Calculated properties

## tetragonal FeCoNi (space group I4mm)
DFT (PBE) results
net magnetic moment μ: 1.64 μB/atom
measured: Fe0.333Co0.333Ni0.333 (alloy, Fm-3m): saturation moment per atom = 1.702 μB (5 K, SQUID magnetometry)

## tetragonal Fe$_2$CoNi (space group P4/mmm), -0.75% isotropic strain within the (001) plane
DFT-LDA results
net magnetic moment μ: 1.95 μB/atom

## trigonal IrCo$_2$Ag (space group P3m1)
DFT-LDA results
net magnetic moment μ: 0.88 μB/atom

## cubic HfV (space group Pm-3m)
DFT (PBEsol) results
remark: not the ground state
net magnetic moment μ: 0.87 μB/atom

## tetragonal Pb$_2$TiTaO$_6$ (space group P4/mmm)
SCAN results
remark: doubtful
net magnetic moment μ: 0.07 μB/atom

## orthorhombic CrS$_2$BiO$_8$ (space group Aem2)
r2SCAN meta-GGA results
net magnetic moment μ: 0.08 μB/atom

## L10 NiPd, P4/mmm chemical order, 67% hetero-pairs
DFT (PBE) results
net magnetic moment μ: 0.52 μB/atom

## PdMnSb (space group F-43m), on the lattice of NiMnSb
r2SCAN meta-GGA results
net magnetic moment μ: 1.35 μB/atom
measured: unstrained PdMnSb (C1b, F-43m): saturation moment per atom = 1.32 μB

## BaCaFeNbO6 (space group F-43m), on the lattice of SrCaFeNbO6
HSE06 hybrid DFT results
net magnetic moment μ: 0.50 μB/atom

## InMnF4 (space group I4/mcm)
PBE+U results
net magnetic moment μ: 0.67 μB/atom

## trigonal Cd$_2$MnS$_2$Se (space group P3m1)
DFT-LDA results
remark: not the ground state
net magnetic moment μ: 0.83 μB/atom

## K2Mn2O3 (space group P21/c), -2.25% biaxial strain in the (100) plane
DFT (PBE) results
net magnetic moment μ: 1.43 μB/atom

## cubic MnPtAgGe (space group F-43m), lattice fixed to that of MnCoAgGe
DFT (PBE) results
net magnetic moment μ: 1.00 μB/atom

## monoclinic TiVO$_4$ (space group Pc), +0.75% isotropic strain within the (001) plane
DFT (PBE) results
net magnetic moment μ: 0.17 μB/atom

## Mg3CuO4 (space group P2/m)
HSE06 hybrid DFT results
net magnetic moment μ: 0.12 μB/atom

## MnFeNi6 (space group P4/mmm), +3.6% biaxial strain in the (110) plane, other dimensions held
DFT (PBEsol) results
net magnetic moment μ: 1.23 μB/atom

## tetragonal Co$_2$FeIn (space group P4/mmm)
DFT (PBE) results
net magnetic moment μ: 1.30 μB/atom

## orthorhombic La$_3$TiAl$_2$O$_9$ (space group Cmmm)
DFT-LDA results
net magnetic moment μ: 0.03 μB/atom

## tetragonal CoPt (space group P4/mmm), lattice fixed to that of PdPt
DFT (PBE) results
net magnetic moment μ: 1.19 μB/atom
measured: unstrained CoPt (P4/mmm): net moment = 1.2 μB/atom

## PbCrGeO5 (space group C2/c)
PBE+U results
net magnetic moment μ: 0.25 μB/atom

## Cs4RhPtF12 (space group P-3m1)
PW91 results
net magnetic moment μ: 0.06 μB/atom

## CoPd (space group C2/m)
r2SCAN meta-GGA results
net magnetic moment μ: 1.18 μB/atom
measured: CoPd (alloy, Fm-3m): saturation moment per atom = 1.165 μB (magnetic induction)

## rhombohedral SbFeO$_3$ (space group R3c), +0.5% isotropic strain within the (0001) plane
DFT (PBEsol) results
net magnetic moment μ: 0.00 μB/atom

## hexagonal V$_2$WMoS$_8$ (space group P-6m2)
rev-vdW-DF2 results
net magnetic moment μ: 0.12 μB/atom

## monoclinic V$_6$AgO$_{15}$ (space group Cm)
r2SCAN meta-GGA results
net magnetic moment μ: 0.04 μB/atom

## orthorhombic SnReO$_5$ (space group Amm2)
DFT-LDA results
net magnetic moment μ: 0.00 μB/atom

## cubic Ag$_3$CdNiSe$_4$ (space group P-43m), ferromagnetic (110) sheets with alternating magnetization
RPBE results
net magnetic moment μ: 0.00 μB/atom

## tetragonal CoSb$_2$O$_4$ (space group P4$_2$/mbc)
DFT-LDA results
net magnetic moment μ: 0.43 μB/atom

## B2 CoTi
DFT (PBEsol) results
net magnetic moment μ: 0.40 μB/atom

## hexagonal LaMn$_2$Co$_3$ (space group P6/mmm)
WC results
net magnetic moment μ: 1.10 μB/atom

## rhombohedral CeC$_3$O$_6$H$_3$ (space group R3m), -2% isotropic strain within the (0001) plane
DFT (PBEsol) results
net magnetic moment μ: 0.08 μB/atom

## Mn4Se3Te (space group Pmm2), -1.2% uniaxial strain along [100]
r2SCAN meta-GGA results
net magnetic moment μ: 0.00 μB/atom